DFT results

| crystal | space group | case | functional | remark | net magnetic moment μ [μB per atom] | measured |
|---|---|---|---|---|---|---|
| nickel orthotellurate | R3 | spins alternating (10-10) planes | HSE | - | 0.00 | - |
| Sr2MnP2O8 | C2/m | - | PBE+U | - | 0.00 | - |
| fluorite PrO2 | - | at 4 GPa | WC | - | 0.33 | - |
| CrScF5 | Immm | - | RPBE | - | 0.57 | - |
| Li3EuPt3Ni5 | R3m | - | PBE+U | - | 0.52 | - |
| PtFe | R-3m | +1.5% shear strain between [0001] and [1-100] | GGA-PBE | - | 1.58 | unstrained PtFe (P4/mmm): net moment = 1.7 μB/atom |
| Li2IrFeO4 | R-3m | at 1.5 GPa | GGA-PBE | doubtful: the run may have ended in a false, metastable or unconverged electronic or spin state | 0.26 | - |
| Cs2CoS2 | Ibam | - | HSE | - | 0.60 | - |
| Ba2MnNiO6 | P4/mmm | - | r²SCAN | - | 0.48 | - |
| vanadium(III) oxyfluoride | R-3 | - | DFT-LDA | - | 0.67 | - |
| TaVO4 | Pmmm | - | r²SCAN | - | 0.31 | - |
| Cr2OSeI2 | Pmm2 | - | DFT-LDA | - | 1.00 | - |
| VTaSe4 | P-6m2 | -3% biaxial strain in the (0001) plane, other dimensions held | PBE+D3(BJ) | - | 0.16 | - |
| CeLaTa2Se2 | P4mm | on the lattice of CeLaTa2Te2 | GGA-PBE | - | 0.02 | - |
| Lu2Mn2O7 | Fd-3m | - | r²SCAN | - | 0.55 | saturation moment per atom = 0.4727 μB (powder, 5 K, magnetization versus field) |
| CoF2 | P42/mnm | - | PW91 | - | 0.00 | - |